DFT results

| compound | symmetry | case | theory | remark | result | experimental value |
|---|---|---|---|---|---|---|
| CsCuO2 | Cmcm | - | LDA | doubtful | electron band mass 4.82 m_e | - |
| CoPtAl2 | P4/mmm | +2% biaxial strain in the (001) plane, other dimensions held | optB86b-vdW | - | density of states N(E) averaged over approximately EF ± 0.2 eV 0.358 states/eV per atom; average Fermi velocity 6.317 10⁵ m/s; spin polarization near EF 21.94 %; largest local magnetic moment (spin contribution) 0.770 Bohr magnetons | - |
| W4SSe6Te | Cm | - | r2SCAN | doubtful: it includes the strain energy of another functional's geometry | formation energy -0.6 eV atom⁻¹ | - |
| body-centered cubic nickel | - | - | PBE | doubtful: the cell is unstable against strain in DFT | C11 142.1 GPa; C12 212.1 GPa; C44 152.5 GPa | - |
| Co₂NiW₃ | P3̄m1 | - | r2SCAN | - | density of states N(E) averaged over approximately EF ± 0.2 eV 0.872 states/eV per atom | - |
| L12 Ga₃Sc | Pm3̄m | on the lattice of ScAl3 | PBE | - | density of states N(E) averaged over approximately EF ± 0.2 eV 0.419 states/eV per atom; average Fermi velocity 6.957 10⁵ m/s; arithmetic mean of the Voigt and Reuss shear moduli 37.84 GPa; Hill-averaged Young's modulus 97.50 GPa; C11 131.6 GPa; C12 49.30 GPa | - |
| Br₂Ca₄NSb | I4̄m2 | at 4 GPa | PBEsol | - | change in cell volume -8.121 % | - |
| MgZnO2 | R-3m | -1.5% biaxial strain in the (0001) plane | MACE-MPA-0 (machine-learned potential) | - | lowest Γ-point phonon frequency excluding acoustic modes (imaginary reported as negative) 155.5 cm⁻¹ | - |
| C₃HfSi₂ | P3m1 | - | LDA | - | orientationally averaged effective hole mass (harmonic average) 0.585 m_e | - |
| Al₃As₂Ga₃P₄ | Pmm2 | - | r2SCAN | - | orientationally averaged effective hole mass (harmonic average) 0.275 m_e | - |
| CaMg₇Si₄ | P4̄3m | - | r2SCAN | - | calculated minimum vertical band gap 0.656 eV | - |
| lutetium tantalate | Pmn2₁ | - | PBE | - | mean atomic volume 21 Å³ per atom | LuTaO4 (P2/c): volume = 11.92 Å³/atom (diffraction) |